Simulation summary

At the PBEsol level, Ga2AlBN4 in Pm (-2% biaxial strain in the (001) plane) shows a distance from nitrogen to the furthest atom in its first coordination sphere of 1.919 Å and a lattice strain Δd/d0 of the (001) planes of 1.048 %.

According to r²SCAN, Sc2AlY3N6 in P2/m has a heat of formation of -1.84 eV/atom.

According to PBE+D3(BJ), Ga8Te3Se3S2 in Pm (+2.25% shear strain between [100] and [010]) has a calculated bandgap of 0.53 eV.

At the PET-OMAD-S (machine-learned potential) level, ordered Sn0.5Ge0.5 in P2/c shows a heat of formation of 0.10 eV/atom.

At the Stillinger-Weber (force field) level, Cd6S3Se2Te in Cm (remark: without LO-TO splitting) shows a highest phonon wavenumber at q = 0 (without LO–TO splitting) of 358 cm^-1.

At the PET-OMat-S (machine-learned potential) level, ordered Sb2Te0.5Se0.5 in P-3m1 shows a mean atomic volume of 30.7 Å^3/atom.

According to PBEsol+D3, ordered InP0.75As0.25 in Cm (remark: doubtful: the gap is so narrow that the bands may be inverted) has a mh* (harmonic average over directions) of 0.076 m₀.

At the LDA (VWN) level, Co3PtGeSi3 in Pm (remark: doubtful) shows a N(E) within ~0.2 eV of EF of 0.336 states/eV per atom.

At the PET-OMAD-S (machine-learned potential) level, ordered Ta0.5Nb0.5N in P-6 shows a mean atomic volume of 11.3 Å^3/atom.

At the r²SCAN level, WMo2N3 in P-6m2 shows a lattice parameter a of 2.849 Å, a lattice constant c of 17.15 Å, a theoretical density of 11.51 g/cm³ and a nearest-neighbor distance averaged over all atoms of 2.169 Å.

At the PBE+U level, ZnNi4O7 in C2/c shows a lattice parameter a of 12.82 Å, a length of lattice vector b of 9.493 Å, a lattice constant c of 5.160 Å and a conventional unit cell angle β of 109.5 deg.

At the PET-OMat-S (machine-learned potential) level, Ti2TaNb3N6 in Cm (ε_biax = -2.4% in the (100) plane) shows a strain energy of 24.85 meV/atom and an average in-plane normal stress (+ tensile, − compressive) of -16.49 GPa.

According to AM05, Cu2InAlO4 in C2/m (ε_biax = +0.5% in the (001) plane) has a calculated bandgap of 0.94 eV.

At the PBEsol level, NbH in I4/mmm (ε_biax = +1.5% in the (001) plane) shows a N(E) within ~0.2 eV of EF of 0.470 states/eV per atom, a mean Fermi velocity ⟨vF⟩ of 5.294 10⁵ m/s, a strain energy of 2.994 meV/atom and an average in-plane normal stress (+ tensile, − compressive) of 3.919 GPa.

At the PBE level, NaInGeF6 in F-43m shows a mean atomic volume of 16.5 Å^3/atom.

According to revPBE, GeSi3O8 in C2/m (+2% biaxial strain in the (010) plane) has a calculated smallest valence-to-conduction band gap at the same k-point of 3.867 eV.

At the PBE+U level, GdRuB4 in Pbam shows a max. atomic spin moment ms of 6.860 μB.

According to PBEsol, ordered Cd0.2Zn0.8Se in R3m has a lattice parameter a of 4.041 Å, a lattice constant c of 49.84 Å, a theoretical density of 5.432 g/cm³ and a nearest-neighbor distance averaged over all atoms of 2.455 Å.

According to SevenNet-l3i5 (machine-learned potential), HgMn2SeTe2 in P3m1 (remark: not the ground state) has a lowest optical phonon frequency at Γ (imaginary shown as negative) of 24.50 cm^-1.

According to MACE-MPA-0 (machine-learned potential), Ga2AlN3 in Cm (+1.5% biaxial strain in the (001) plane, other dimensions held) has a strain energy of 6.075 meV/atom and an average in-plane normal stress (+ tensile, − compressive) of 5.580 GPa.

At the PET-OMAD-S (machine-learned potential) level, Cs2AgTaS4 in Fddd (+1.5% axial strain in the [100] direction) shows a mean atomic volume of 31.7 Å^3/atom. When unstrained Cs2AgTaS4 (Fddd) is measured, the volume is 32.40 Å³/atom (diffraction).

According to r²SCAN, Ni3TeP3Cl3 in R3 has a N(E) within ~0.2 eV of EF of 0.603 states/eV per atom.

According to PBE+D3(BJ), WSSe in P-6m2 (ε_biax = -2% in the (0001) plane) has an effective mass of electrons of 0.42 m₀.

According to TASK, In2AlPAs2 in Imm2 (+1.5% [010]/[001] shear strain) has a calculated smallest valence-to-conduction band gap at the same k-point of 1.763 eV.

According to vdW-DF-cx, TiIn3O6 in R3 has a net magnetization of 0.00 μB per atom.

At the r²SCAN level, M'-LuTaO4 (+1.5% axial strain in the [010] direction) (remark: doubtful) shows an effective mass of electrons of 2.15 m₀.

According to PBE, K3RbCr2O8 in P-3m1 (remark: doubtful) has a mean atomic volume of 19.9 Å^3/atom.

At the PBE level, HgGeO3 in C2/m (remark: doubtful: it includes the strain energy of another functional's geometry) shows a heat of formation of -0.90 eV/atom.

According to PBEsol, VMnAl2B2 in Amm2 (ε_biax = -1% in the (001) plane) has a mean atomic volume of 10.2 Å^3/atom.

According to PET-OMAD-S (machine-learned potential), ordered Hf0.5Zr0.5 in Cmmm (4.5 GPa) has a mean atomic volume of 20.7 Å^3/atom.

According to PBEsol, GaY2BN4 in P3m1 has a mh* (harmonic average over directions) of 1.296 m₀.

According to PBE, K3TaNb2O9 in Cm (ε_biax = +1% in the (001) plane) has a calculated smallest valence-to-conduction band gap at the same k-point of 2.365 eV.